At the r2SCANh+SOC level, BiInO3 in Cm shows a calculated minimum direct band gap of 4.334 eV.
At the HSE06+D3(BJ) level, thorium nitride iodide (ThNI) in #129 shows a calculated minimum direct band gap of 3.546 eV.
At the WC level, Zn2Sc3InO8 in #166 shows a calculated minimum direct band gap of 2.925 eV.
According to r2SCAN, Zn6S3Se2Te in #156 has a calculated minimum direct band gap of 0.803 eV.
At the PBEsol level, magnesium germanium nitride (MgGeN2) in #122 (under biaxial strain of -3.6% in the (110) plane) shows a calculated minimum direct band gap of 2.772 eV. As measured, MgGeN2 (Pna21) has a band gap of 4.28 eV (film, optical transmittance).
According to HSE12, GeSiC in #44 (uniaxial [100] strain of +1.5%) has a calculated minimum direct band gap of 0.707 eV, a strain energy of 2.840 meV per atom and a uniaxial stress (+ tensile, − compressive) of 4.256 GPa.
According to HSE12, Be2Zn2TeSe3 in #6 has a calculated minimum direct band gap of 2.644 eV.
At the PBEsol+D3(BJ) level, CsLiSe in #187 shows a calculated minimum direct band gap of 2.346 eV.
At the DD-r2SCANH level, BaS2 in I4/mcm shows a calculated minimum direct band gap of 3.327 eV.
At the CAM-B3LYP level, HfSiC2 in #8 shows a calculated minimum direct band gap of 4.722 eV.
According to HSE06+D3(BJ), 6H-cadmium(II) iodide in #156 has a calculated minimum direct band gap of 3.395 eV. As measured, CdI2 (P63mc) has a smallest direct gap of 3.8 eV (at an unstated temperature, by optical reflectivity, on a single crystal).
According to GAM, LaTlO3 in #194 (in the LaInO3 lattice) has a calculated minimum direct band gap of 1.891 eV.